Simulation summary

## Li2CuSb (F-43m, #216), +2% (001) biaxial strain, out-of-plane dimension fixed
PET-MAD-S 1.6+D3(BJ) (machine-learned potential) results
minimum optical phonon frequency ω_min at the Γ point (imaginary modes negative): 121.2 cm^-1

## MoSeTe, sheet, uniaxial strain εyy = -0.75%, y in-plane and ⊥ shortest lattice vector
Stillinger-Weber (force field) results
minimum optical phonon frequency ω_min at the Γ point (imaginary modes negative): 136.4 cm^-1

## NbS2, sheet, +3% biaxial strain in its plane
MACE-MPA-0 (machine-learned potential) results
minimum optical phonon frequency ω_min at the Γ point (imaginary modes negative): 164.8 cm^-1

## ZrPCl (P3m1), -0.8% biaxial strain in the (0001) plane
PBE+D3(BJ) results
minimum optical phonon frequency ω_min at the Γ point (imaginary modes negative): 134.0 cm^-1
orientationally averaged electronic relative permittivity εr,∞: 10.15
zero-frequency electronic refractive index (directional average): 3.186

## MoNb2CN2 (P3m1, #156)
PET-OMAD-S (machine-learned potential) results
minimum optical phonon frequency ω_min at the Γ point (imaginary modes negative): 83.65 cm^-1

## MnFe2 (P-3m1), -4.5% biaxial strain in the (0001) plane, other dimensions held
MEAM (force field) results
minimum optical phonon frequency ω_min at the Γ point (imaginary modes negative): 91.04 cm^-1

## HfZrC2 (R-3m, #166), +1% isotropic strain within the (0001) plane
DFT-PBEsol results
minimum optical phonon frequency ω_min at the Γ point (imaginary modes negative): 162.6 cm^-1

## Rb2AuCuO4 (Amm2)
LDA+U results
minimum optical phonon frequency ω_min at the Γ point (imaginary modes negative): 70.24 cm^-1

## Co2PtPd2Ni3 (Pmm2)
EAM (force field) results
minimum optical phonon frequency ω_min at the Γ point (imaginary modes negative): 100.3 cm^-1

## CoCu5 (P4/mmm, #123)
EAM (force field) results
minimum optical phonon frequency ω_min at the Γ point (imaginary modes negative): 84.71 cm^-1

## CdZnS2 (P-4m2, #115), uniaxial [100] strain of -4.5%, laterally clamped
Stillinger-Weber (force field) results
minimum optical phonon frequency ω_min at the Γ point (imaginary modes negative): 139.4 cm^-1

## SnPbSi6 (R3m), on the lattice of SnGeSi6
DFT-PBEsol results
minimum optical phonon frequency ω_min at the Γ point (imaginary modes negative): 38.32 cm^-1

## NaCl-type BaS, +1% isotropic strain within the (001) plane
DFT-PBEsol results
minimum optical phonon frequency ω_min at the Γ point (imaginary modes negative): 134.6 cm^-1
orientationally averaged electronic relative permittivity εr,∞: 5.016
experiment: unstrained BaS (rock-salt, Fm-3m): electronic permittivity = 4.64

## SnGe2O6 (C222, #21)
MACE-MPA-0 (machine-learned potential) results
minimum optical phonon frequency ω_min at the Γ point (imaginary modes negative): -99.37 cm^-1

## ZrSi7C8 (R3m, #160)
SevenNet-l3i5 (machine-learned potential) results
minimum optical phonon frequency ω_min at the Γ point (imaginary modes negative): 42.90 cm^-1

## Pb2ZrTiO6 (Pmm2, #25), relaxed from Pm
DFT-PBE results
minimum optical phonon frequency ω_min at the Γ point (imaginary modes negative): 45.21 cm^-1
orientationally averaged electronic relative permittivity εr,∞: 6.145
zero-frequency electronic refractive index (directional average): 2.479
experiment: PbZr0.5Ti0.5O3 (alloy, P4mm): refractive index = 2.54 (film, ellipsometry at 633 nm); PbZr0.5Ti0.5O3 (perovskite, P4mm): electronic permittivity = 5.64 (film, spectroscopic ellipsometry)

## SnSi2Ge3 (Imm2, #44), -1% strain applied along the [001] axis
GFN1-xTB (tight binding) results
minimum optical phonon frequency ω_min at the Γ point (imaginary modes negative): 51.28 cm^-1

## Na2NbSbO6 (R-3, #148)
SevenNet-0 (machine-learned potential) results
minimum optical phonon frequency ω_min at the Γ point (imaginary modes negative): 68.13 cm^-1

## BaSrNb2O6 (Fm-3m, #225)
SevenNet-l3i5 (machine-learned potential) results
minimum optical phonon frequency ω_min at the Γ point (imaginary modes negative): 65.89 cm^-1

## GeSi5N8 (I-4, #82), +4.5% isotropic strain within the (100) plane
DFT-PBEsol results
minimum optical phonon frequency ω_min at the Γ point (imaginary modes negative): 212.7 cm^-1
orientationally averaged electronic relative permittivity εr,∞: 5.121
zero-frequency electronic refractive index (directional average): 2.263

## Ga3AlN2P2 (Cmm2, #35), +3.6% isotropic strain within the (001) plane
DFT-PBEsol results
minimum optical phonon frequency ω_min at the Γ point (imaginary modes negative): 112.3 cm^-1

## SiC (R-3m, #166)
DFT (r2SCAN) results
minimum optical phonon frequency ω_min at the Γ point (imaginary modes negative): 207.9 cm^-1

## trigonal Te (P3_221, #154), at 1 GPa
DFT (LDA) results
minimum optical phonon frequency ω_min at the Γ point (imaginary modes negative): 79.51 cm^-1

## Hg2Nb2O7 pyrochlore, +1% isotropic strain within the (001) plane
DFT-PBEsol results
minimum optical phonon frequency ω_min at the Γ point (imaginary modes negative): -118.7 cm^-1